Calculated properties

PET-OMat-S (machine-learned potential) predicts that Sc$_3$InGaN$_5$ in Cm, monoclinic (+1.2% biaxial strain parallel to (001)) has a volume of 12 Å³ per atom. DFT-r2SCAN predicts that BaGaGeH in P3m1 (remark: without LO-TO splitting) has a highest zone-center phonon of 1185 cm⁻¹. DFT-PBEsol gives C54 titanium disilicide (+1% [010] uniaxial strain) a lattice constant a of 4.764 Å, a lattice constant b of 8.274 Å, a lattice constant c of 8.505 Å, a density of 4.122 g/cm³, a mean distance to the nearest neighbour of 2.526 Å and a shortest distance from Si to its first shell of neighbours of 2.520 Å. In experiments on TiSi2 (Fddd), a = 4.8, b = 8.268, c = 8.552 Å (diffraction, on the paper's own axes). In experiments on unstrained TiSi2 (orthorhombic, Fddd), the density is 3.9 g/cm³. DFT-PBE predicts that ordered Ba$_{0.5}$Ca$_{0.5}$Si$_2$ in P2/m, monoclinic (+2% [010] uniaxial strain, lateral dimensions fixed) has a density of states within about 0.2 eV of the Fermi level of 0.206 states/eV per atom, an energy relative to the unstrained cell of 3.532 meV/atom and a uniaxial stress, positive in tension of 2.313 GPa. r2SCAN+rVV10 predicts that Ge$_5$C$_7$ in P3m1, trigonal (at 2 GPa) has a density of states within about 0.4 eV of the Fermi level of 0.138 states/eV per atom. CHGNet 0.3.0 (machine-learned potential) predicts that SnGe3Si2N8 in Pm (-0.8% biaxial strain in the (001) plane) has a volume of 13 Å³ per atom. PBE+U gives CsBa$_2$Co$_2$F$_9$ in R3m, rhombohedral a formation energy of -3.2 eV per atom. GW (G₀W₀@PBE) gives potassium niobate in Amm2, orthorhombic (relaxed from Pm) a calculated band gap of 3.5 eV. PET-OMAD-S (machine-learned potential) predicts that HfWO5 in I4mm (at 2.5 GPa) has a volume of 19 Å³ per atom. DFT (LDA) gives Zn3Cu3Si2 in Pmmm (at 8 GPa) (remark: doubtful: the k-mesh, or the interpolation on it, may be too coarse) a density of states within about 0.2 eV of the Fermi level of 0.281 states/eV per atom. DFT-PBE predicts that Ti$_2$Ga in P6$_3$/mmc, hexagonal (at 7.5 GPa) has a volume of 15 Å³ per atom. As measured, Ti2Ga (P63/mmc) at ambient pressure has a volume of 16.15 Å³/atom (diffraction). DFT (LDA) predicts that Mo$_4$MnFeB$_4$ in P4/m, tetragonal (remark: doubtful: it includes the strain energy of another functional's geometry) has a formation energy of -0.5 eV per atom.